DFT results

With DFT (PBEsol), we obtain for Gd2O2S (P-3m1) (on the lattice of Lu2O2S) a largest local magnetic moment (spin contribution) of 6.872 μB. Experiment gives unstrained Gd2O2S (P-3m1) an ordered moment of 6.78 μB (powder, for Gd, 1.8 K, magnetisation plateau above 12 T). Calculations on CuCrS2 (No. 166) with DFT (PBEsol) yield a largest local magnetic moment (spin contribution) of 2.810 μB. Measurements on CuCrS2 (R3m) find an ordered moment of 2.37 μB (for Cr, by neutron diffraction). Calculations on K4MgFe3F12 (No. 65) with DFT (r2SCAN) yield a largest local magnetic moment (spin contribution) of 3.720 μB. With DFT (r2SCAN), we obtain for SrCa2Cr2O7 (No. 63) a largest local magnetic moment (spin contribution) of 1.950 μB. With DFT (PBE), we obtain for W2Mn3As4 (No. 194) a largest local magnetic moment (spin contribution) of 3.150 μB. With DFT (r2SCAN), we obtain for EuCdZnP2 (No. 156) a largest local magnetic moment (spin contribution) of 6.507 μB. Calculations on Fe3Co3Si2 (No. 160) (ε_biax = -1.5% in the (0001) plane) with DFT (PBEsol) yield a largest local magnetic moment (spin contribution) of 2.663 μB, a strain-induced change in total energy of 8.441 meV/atom and an average in-plane stress (tensile positive) of -7.912 GPa. With DFT (r2SCAN), we obtain for LiLuCr2O6 (Pmn21) a largest local magnetic moment (spin contribution) of 2.150 μB. With hybrid DFT (HSE06), we obtain for cubic perovskite BaCrO3 (Pm-3m) (remark: not the ground state) a largest local magnetic moment (spin contribution) of 2.254 μB. With rSCAN, we obtain for Sr2CoWO6 (I4/m) a largest local magnetic moment (spin contribution) of 2.671 μB. In the lab, Sr2CoWO6 (P21/c) shows an ordered moment of 2.35 μB (powder, for Co, 4 K, neutron diffraction). With r2SCAN+rVV10, we obtain for NaLiCr2F8 (Immm) (+2.4% biaxial strain in the (100) plane) a largest local magnetic moment (spin contribution) of 2.374 μB. Calculations on Fe3Se4 (No. 12) (ferromagnetic (010) sheets with alternating magnetization) with DFT (PBEsol) (remark: doubtful) yield a largest local magnetic moment (spin contribution) of 0.009 μB. Measurements on Fe3Se4 (monoclinic, pseudo NiAs type, C2/m) find an ordered moment of 2.27 μB (powder, for Fe, 4.2 K, Fe(2) site, 4(i), neutron diffraction). Calculations on a two-dimensional crystal of VSn2PtS8 (biaxially strained in plane by -0.8%) with hybrid DFT (HSE06) yield a largest local magnetic moment (spin contribution) of 1.056 μB. With DFT (r2SCAN), we obtain for Li4MnF8 (No. 3) a largest local magnetic moment (spin contribution) of 2.830 μB. With DFT (r2SCAN), we obtain for Rb2Pd3CrO6 (No. 166) a largest local magnetic moment (spin contribution) of 2.770 μB. Calculations on K3CuFeO4 (Cmcm) with PBE+U yield a largest local magnetic moment (spin contribution) of 2.990 μB. With PBE+U, we obtain for Ba3Gd2WO9 (No. 71) a largest local magnetic moment (spin contribution) of 6.830 μB. Calculations on BaV2O5 (C2) with DFT (r2SCAN) yield a largest local magnetic moment (spin contribution) of 0.960 μB. Calculations on Tl5MnF9 (Pmc21) with DFT (r2SCAN) yield a largest local magnetic moment (spin contribution) of 2.830 μB. Calculations on K2Mn2F7 (No. 74) with PBE+U yield a largest local magnetic moment (spin contribution) of 4.640 μB. With DFT (r2SCAN), we obtain for MgMn3Ge2O8 (No. 12) a largest local magnetic moment (spin contribution) of 4.530 μB. With DFT (PBE), we obtain for FeInO3 (R32) (remark: not the ground state) a largest local magnetic moment (spin contribution) of 4.041 μB. With PBE0, we obtain for half-Heusler GdPtSb a largest local magnetic moment (spin contribution) of 6.895 μB. Calculations on VSnS4 (P3m1) with PBE+D3(BJ) yield a largest local magnetic moment (spin contribution) of 1.081 μB.